Calculated properties

| Formula | Space group | System | Method | Remark | Result | experiment |
|---|---|---|---|---|---|---|
| MoVS<sub>4</sub> | P-6m2 | - | HSEsol | - | net magnetic moment 0.17 μB/atom | - |
| ZnS | P6<sub>3</sub>/mmc | - | SevenNet-l3i5 (machine-learned potential) | - | energy relative to the R3m structure 300.1 meV/atom | - |
| BaB<sub>6</sub> | Pm-3m | (110) in-plane biaxial strain of -3.6% | PBE+D3(BJ) | without LO-TO splitting | highest zone-center phonon frequency 1228 cm-1 | - |
| In<sub>2</sub>PSb | R3m | (0001) in-plane biaxial strain of +1% | PBE | - | density of states within about 0.2 eV of the Fermi level 0.060 states/eV per atom; energy relative to the unstrained cell 1.766 meV/atom; mean in-plane stress, positive in tension 0.900 GPa | - |
| Na<sub>2</sub>Mn<sub>2</sub>AsSb | P4mm | ε = +2.4% along [110], all other strain components zero | PET-OMat-S (machine-learned potential) | doubtful: it relaxed to a cell whose proportions differ from the given one's by over 8% | energy relative to the unstrained cell 2.052 meV/atom; uniaxial stress, positive in tension 1.259 GPa | - |
| W<sub>3</sub>MoS<sub>8</sub> | - | nanosheet | GFN1-xTB (tight binding) | - | computed band gap 1.94 eV | - |
| AgInTe2 | R-3m | - | SCAN | doubtful: it includes the strain energy of another functional's geometry | formation energy -0.20 eV/atom | AgInTe2 (I-42d): formation enthalpy = -0.3187 eV/atom |
| SiO<sub>2</sub> | Fd-3m | at a pressure of 3 GPa | PBE | - | computed band gap 5.45 eV | SiO2 (phase not stated) at ambient pressure: band gap = 9.0 eV (indirect) |
| La<sub>5</sub>Sb<sub>3</sub> | P6<sub>3</sub>/mcm | - | PET-MAD-S 1.6 (machine-learned potential) | - | volume 33.2 Å³/atom | - |
| Ti<sub>3</sub>ZrNb<sub>2</sub>N<sub>6</sub> | P3m1 | - | PET-OMat-S (machine-learned potential) | - | volume 10.5 Å³/atom | - |
| Ba<sub>4</sub>MnRe<sub>2</sub>O<sub>12</sub> | R-3m | - | r²SCAN | - | largest spin moment on one atom 4.450 μB | - |
| AgGaSSe | Pm | - | PBEsol | - | lattice constant b 3.771 Å; lattice constant c 10.34 Å; density 6.379 g/cm³; β of the conventional cell 90.22 ° | - |
| KAsO<sub>2</sub> | R-3m | - | r²SCAN | - | volume 14.3 Å³/atom | KAsO2 (Pbcm): volume = 18.03 Å³/atom (diffraction) |
| InLiO | P4/mmm | (110) in-plane biaxial strain of +4.5%, no out-of-plane cell relaxation | PET-OMAD-S (machine-learned potential) | - | energy relative to the unstrained cell 31.77 meV/atom; mean in-plane stress, positive in tension 7.342 GPa | - |
| ZrTi<sub>4</sub>N<sub>5</sub> | I4/m | (001) in-plane biaxial strain of +1% | PBEsol | - | density of states within about 0.2 eV of the Fermi level 0.422 states/eV per atom; energy relative to the unstrained cell 3.981 meV/atom; mean in-plane stress, positive in tension 6.395 GPa | - |
| SrCaRu<sub>2</sub>O<sub>6</sub> | I-42m | ε_[100] = -1%, uniaxial | r²SCAN | - | density of states within about 0.2 eV of the Fermi level 0.830 states/eV per atom; energy relative to the unstrained cell 0.667 meV/atom; uniaxial stress, positive in tension -1.441 GPa | - |
| GeSiC<sub>2</sub> | R3m | (11-20) in-plane biaxial strain of +1% | PBE0@PBE | - | computed smallest direct gap 4.226 eV | - |
| alpha-Ga2O3 | R-3c | +1.5% biaxial strain in the (0001) plane | optB88-vdW | - | hole mass (harmonic mean over directions) 1.522 m_e | - |
| sulvanite-type Cu3TaSe4 | P-43m | - | PBE0 | - | computed smallest direct gap 3.763 eV | - |
| YSeH | P-6m2 | - | PBE | - | hole mass (harmonic mean over directions) 0.215 m_e | - |
| Ba<sub>2</sub>HgB<sub>2</sub>O<sub>6</sub> | R-3m | at a pressure of 8 GPa | PBE | - | computed band gap 1.86 eV | - |
| SrAl<sub>2</sub>ZrO<sub>6</sub> | Imm2 | at the lattice parameters of BaAl<sub>2</sub>ZrO<sub>6</sub> | PBEsol | - | mean distance to the nearest neighbour 1.990 Å; mean distance from the Sr site to its 12 nearest neighbours 2.723 Å | - |
| vacancy-ordered double perovskite K<sub>2</sub>SnBr<sub>6</sub> | Fm-3m | - | HSE06@PBE | - | computed band gap 2.21 eV | - |
| NiAgCu2 | P2 | - | SevenNet-0 (machine-learned potential) | - | volume 13.2 Å³/atom | - |